With r²SCAN, we obtain for PtPd₂Sc₃Li₃Si₃ [Imm2] a mean atomic volume of 14.8 Å^3/atom. Calculations on Be₂Ge [Fm3̄m] with GGA-PBEsol yield a mean atomic volume of 12.6 Å^3/atom. Experiment gives unstrained Cu2MgO3 (Pmmn) a volume of 9.94 Å³/atom (diffraction). Calculations on Cu₂MgO₃ [Pmmn] (+0.5% axial strain in the [100] direction) with r²SCAN yield a mean atomic volume of 9.9 Å^3/atom. Calculations on Pt₂TiS₂Se₄ [P3̄m1] (-1% (0001) biaxial strain) with r²SCAN+D3(BJ) yield a mean atomic volume of 20.8 Å^3/atom. Calculations on Cd8Mg2SeSTe8 [P1] (at 6 GPa) with r²SCAN yield a mean atomic volume of 29.6 Å^3/atom. With GGA-PBEsol, we obtain for GaCu₂AgTe₄ [Pmm2] a mean atomic volume of 26.8 Å^3/atom. Calculations on USrMg₂O₆ [R3̄] with GGA-PBEsol yield a mean atomic volume of 13.8 Å^3/atom. Calculations on Au₂Ni₅FeN₂ [I4/mmm] with PET-OMat-S (machine-learned potential) yield a mean atomic volume of 11.4 Å^3/atom. Calculations on Mg₃Cd₄S₂Se₅ [R3m] with HSE yield a mean atomic volume of 21.1 Å^3/atom. Measurements on NbC (Fm-3m) find a volume of 11.16 Å³/atom (diffraction). With LDA, we obtain for rock-salt NbC [Fm3̄m] a mean atomic volume of 11.0 Å^3/atom. Experiment gives TiB (Pnma) a volume of 10.67 Å³/atom (diffraction). With PET-OMat-S (machine-learned potential), we obtain for TiB [I4₁/amd] a mean atomic volume of 10.6 Å^3/atom. Calculations on Ga₂Au₂Sr [P4/nmm] (under 2 GPa pressure) with GGA-PBEsol yield a mean atomic volume of 20.4 Å^3/atom. Calculations on ZrHf₃O₂Te₂ [P3m1] with MACE-MPA-0 (machine-learned potential) yield a mean atomic volume of 17.9 Å^3/atom. With SevenNet-0 (machine-learned potential), we obtain for Au₇PtTi [Imm2] (remark: doubtful: it relaxed to a cell whose proportions differ from the given one's by over 8%) a mean atomic volume of 17.5 Å^3/atom. Calculations on BeCd3Se2Te2 [Pmm2] with PET-MAD-S 1.6 (machine-learned potential) yield a mean atomic volume of 28.6 Å^3/atom. Calculations on NaCdF3 [R3c] with GGA-PBEsol yield a mean atomic volume of 14.3 Å^3/atom.